[r2SCAN+rVV10] Ca2GeO4 (No. 227): average volume per atom = 12.8 Å3/atom [observed: Ca2GeO4 (Pnma): volume = 14.46 Å³/atom (295 K, diffraction)]
[DFT-HSE06] O8Sr2Ti3 (No. 12): calculated Eg (direct) = 4.71 eV, calculated SOC-corrected band gap = 4.55 eV, mass per unit volume = 4.31 g/cm3, decomposition energy ΔEd (compound minus competing phases) = 29 meV per atom
[r2SCAN+rVV10] SrIn2Bi2 (P63/mmc), face: (0 0 1): E_surf of the energetically most favourable (001) termination = 0.42 J/m², work function of the most stable (001) termination = 4.29 eV
[DFT-r2SCAN] Ge2N3Na(110) surface (No. 36): surface energy σ = 1.25 J/m²
[DFT-r2SCAN] Ca7N2Tl3 (No. 65): shear modulus of elasticity = 33 GPa, E = 80 GPa
[r2SCAN+rVV10] InNd2Te(10-11) surface (No. 166): surface energy σ = 1.03 J/m²
[DFT-HSE06] Rb2Ba6Sb5HO (I4/mcm): calculated energy gap = 1.47 eV
[DFT-r2SCAN] La3Pd4(41-50) surface (No. 148): workfunction = 2.96 eV
[RPBE] CdPd4Pt4(301) surface (No. 139): RPBE ΔE_ads(*C) = 1.845 eV, RPBE adsorption energy of CH3 = 0.64 eV, energy of adsorption of C minus that of CH3 using the Hammer–Hansen–Nørskov revised PBE (RPBE) functional = 1.21 eV
[HSEsol] BiWSbO6 (C2): enthalpy of formation = -1.70 eV atom⁻¹
[DFT-r2SCAN] Gd7InMo12O48 (Cm): mass per unit volume = 4.47 g/cm3, decomposition energy ΔEd (compound minus competing phases) = 18 meV per atom, cohesive energy = 6.05 eV atom⁻¹
[DFT-r2SCAN] La5RuTe4(101) surface (No. 12): surface energy σ = 0.50 J/m²
[DFT-r2SCAN] Fe2Ge3Mn(110) surface (No. 65): workfunction = 4.56 eV
[DFT-r2SCAN] L12 Pt3Pb (Pm-3m): mass per unit volume = 19.19 g/cm3, decomposition energy ΔEd (compound minus competing phases) = 37 meV per atom, cohesive energy = 5.08 eV atom⁻¹, electronic DOS g(EF) = 0.29 per eV per atom
[DFT-HSE06] In2O7Si2 (No. 12): calculated energy gap = 4.75 eV
[HSE06+D3] ordered In0.75Al1.25O3 (No. 230): average volume per atom = 10.1 Å3/atom
[DFT-r2SCAN] Mo8O48RhSc15 (No. 42): shear modulus of elasticity = 89 GPa, E = 232 GPa
[HSE06+D3] B3C16Hg2InN16 (No. 156): magnetic moment = 0.00 Bohr magnetons per atom
[DFT-r2SCAN] Co3GaMn2 (No. 65): enthalpy of formation = -0.17 eV atom⁻¹
[r2SCAN+U] NaO4V2 (No. 15): incompressibility = 83 GPa
[DFT-r2SCAN] Al15BGa32O72 (No. 143): mass per unit volume = 5.68 g/cm3, decomposition energy ΔEd (compound minus competing phases) = 34 meV per atom, cohesive energy = 5.41 eV atom⁻¹
[r2SCAN+rVV10] Ge2TaTh (No. 62): mass per unit volume = 11.08 g/cm3, decomposition energy ΔEd (compound minus competing phases) = 133 meV per atom, cohesive energy = 6.24 eV atom⁻¹, electronic DOS g(EF) = 0.56 per eV per atom
[DFT-r2SCAN] BaGa2Pd3(20-21) surface (No. 191): surface energy σ = 1.03 J/m²
[DFT-r2SCAN] AlCu6Li3 (No. 11): enthalpy of formation = -0.05 eV atom⁻¹
[HSE06+D3] rock salt CaTe: enthalpy of formation = -1.92 eV atom⁻¹ [observed: formation enthalpy = -263.6 kJ/mol (B1, 298.15 K)]
[r2SCAN+rVV10] AgErTe2(100) surface (No. 113): surface energy σ = 0.63 J/m²
[r2SCAN+rVV10] Ag2GeSe2Te2Zn (No. 5): enthalpy of formation = -0.24 eV atom⁻¹
[r2SCAN+rVV10] Ca2Pd3Ge (R-3m), (01-12) surface: workfunction = 3.52 eV
[r2SCAN+rVV10] HgNa2SiTe4(101) surface (No. 5): surface energy σ = 0.34 J/m²
[G₀W₀@r2SCAN] ordered Mg0.2Zn0.8Te (No. 156): calculated Eg (G0W0) = 2.61 eV
[r2SCAN+rVV10] ClLa4Ru2 (No. 166): enthalpy of formation = -0.76 eV atom⁻¹
[r2SCAN+rVV10] Pt3Rh2Se10 (No. 164): magnetic moment = 0.00 Bohr magnetons per atom